a tetragonal Sb2 Ti1(101) slab (I4/mcm) (film thickness 6.5 Å) was studied in r²SCAN+SOC (remark: doubtful: it includes the strain energy of another functional's geometry), where its surface energy per unit area equals 0.91 J/m2. Within PET-OMAD-S (machine-learned potential), Sr substituting for Y in YRu3B2 (Cmmm) (under -1.6% of biaxial strain in the (10-10) plane, 1 in 6) is found to have an energy of substitution of 1.74 eV. An atomically thin sheet of monoclinic Mo1 Re1 S4 (Pm) (2L) was studied in DFT (PBE), where its work function equals 4.26 eV. A neutral Al vacancy (site 1 of 3) in monoclinic Al3 As7 Ga4 (Cm) (42-atom simulation cell, with respect to the elemental phases) was studied in DFT (LDA) (remark: doubtful: it includes the strain energy of another functional's geometry), where its formation energy equals 4.21 eV. Within DFT (PBEsol), Zn incorporated on the Sn sublattice (12-fold site) in Remeika phase La3Co4Sn13 (1 out of 26) is found to have a N(E) within ~0.4 eV of EF of 0.408 states/eV per atom. Within vdW-DF-cx, the (010) surface of Pd4Au3Ag2In3 (Imm2) (18.9 Å film) (remark: doubtful: it includes the strain energy of another functional's geometry) is found to have a surface energy per unit area of 1.45 J/m2. P substituting for S in SnGeSTe (R3m) (25% P) was studied in DFT (PBEsol), where its calculated energy separation between the highest filled and lowest empty states equals 0.000 eV. a rock-salt CsCl(001) slab (film thickness 3.4 Å) was studied in hybrid DFT (HSE06), where its ionization potential equals 6.52 eV. In experiments on CsCl (Pm-3m), the ionisation energy is 7.71 eV (photoelectric threshold). Within PBE+D3(BJ), monoclinic Sb3 Sc1 Se1 Te5 (Cm) is found to have an enthalpy of formation of -0.38 eV atom⁻¹. a tetragonal Cr1 Hf1 N3 Ti1(110) slab (I4mm) (film thickness 8.6 Å) was studied in DFT (PBEsol), where its N(E) within ~0.2 eV of EF equals 0.253 states/eV per atom, its spin polarization near EF equals -18.79 % and its maximum atom-resolved spin moment equals 2.590 μ_B. a rutile HfO2(100) slab (film thickness 12.0 Å) was studied in DFT (PBEsol), where its ionization potential equals 7.70 eV. monoclinic Ge2 Hf1 O16 Si2 Sn3 (C2) was studied in SevenNet-l3i5 (machine-learned potential), where its G_Hill equals 48.35 GPa, its Hill Young's modulus EH equals 133.2 GPa, its largest normal-mode wavenumber at the simulation cell's Brillouin-zone center equals 861.1 cm-1, its mixing enthalpy with respect to I-4 Sn2GeSiO8 and I-4 Hf2GeSiO8 equals -2.720 meV per atom, its isotropic Poisson ratio (VRH) equals 0.378 and its vL (polycrystal) equals 6.109 km/s. Within HSE06@PBE, an atomically thin sheet of hexagonal In1 S1 (P63/mmc) (4L) is found to have a calculated direct band gap of 1.805 eV. In experiments on bulk In1 S1 (Pnnm), the smallest direct gap is 2.45 eV (single crystal, 290 K, electroreflectance). Within DFT (PBE), Ta2O5 (Pbam) (remark: doubtful) is found to have a mh* (harmonic average over directions) of 5.249 m₀. Within DFT (LDA), trigonal Se1 Te1 Zr1 (P3m1) (remark: doubtful: it includes the strain energy of another functional's geometry) is found to have an enthalpy of formation of -1.12 eV atom⁻¹. an orthorhombic PtSi(010) slab (film thickness 3.6 Å) was studied in DFT (LDA) (remark: doubtful), where its N(E) within ~0.4 eV of EF equals 0.560 states/eV per atom. An atomically thin sheet of Cl3 Cr1 was studied in PW91, where its electron affinity χ equals 5.06 eV. Within DFT (PBE), rock-salt PbSe (Fm-3m) is found to have a cell parameter a of 6.219 angstrom. Experimentally, PbSe (Fm-3m) has a = 6.14 Å (rock salt, 298 K). The (100) surface of SiSn (Imm2) (6.3 Å film, hydrogen-capped) was studied in revPBE+D3(BJ), where its ionization potential equals 4.52 eV. orthorhombic Ge1 O4 Ti1 (Cmmm) was studied in rigid-ion Morse (force field), where its average volume per atom equals 9.9 Å^3/atom. A neutral Al vacancy in trigonal Al2 C1 O1 Zr4 (P-3m1) (32-atom simulation cell, with respect to the elemental phases) was studied in DFT (PBEsol), where its formation energy equals 2.84 eV. Within HSE06@PBE, an anatase-type ZrO2(110) slab (I41/amd) (film thickness 5.7 Å) is found to have an electron affinity χ of 2.13 eV. In the lab, ZrO2 (phase not stated) shows an electron affinity of 2.4 eV. The (10-10) surface of Pt2Si (P-62m) (5.6 Å film) was studied in DFT (PBEsol), where its work function equals 5.24 eV. In experiments on Pt2Si (I4/mmm), the work function is 5.6 eV. orthorhombic C1 Ge4 Si2 Sn3 (Imm2) was studied in DFT (PBEsol), where its average volume per atom equals 22.3 Å^3/atom.